Ba$_3$FeN$_3$ (P6$_3$/m)
functional: r2SCAN
theoretical density: 5.36 g/cm³
signed distance to the hull of all other phases (positive above): -57 meV atom⁻¹

Ac$_2$MgTl (Fm$\bar{3}$m)
functional: isotropic Eliashberg theory in PBEsol
T$_c$ (isotropic Migdal–Eliashberg): 0.4 K

Sn$_2$P$_2$Se$_6$ (Pc)
functional: a switching path (energies and Berry phases in r2SCAN+rVV10)
intrinsic coercive field: 6.5 MV/cm

Ta$_3$CAs (Cmcm)
functional: r2SCAN
theoretical density: 14.27 g/cm³
signed distance to the hull of all other phases (positive above): 111 meV atom⁻¹
cohesion energy: 7.43 eV/atom
electronic density of states at the Fermi level N(E$_F$): 0.39 per eV per atom

TaIr (I4$_1$/amd)
functional: r2SCAN
average volume per atom: 15.9 Å³ per atom
expt.: TaIr (Pmma): volume 15.47 Å³/atom (diffraction)

Ba2ScPaO6 (barium scandium protactinium oxide) (I4/m)
functional: r2SCAN
remark: without LO-TO splitting
highest-frequency Γ mode without LO–TO splitting: 756 cm⁻¹

SbSI (F$\bar{4}$3m)
functional: r2SCAN+rVV10
formation enthalpy: -0.32 eV/atom
expt.: SbSI (phase not stated): formation enthalpy -25.4 kcal/mol (vapour pressure measurement)

Hg$_2$BrF (I4mm)
functional: r2SCAN+rVV10
average volume per atom: 25.4 Å³ per atom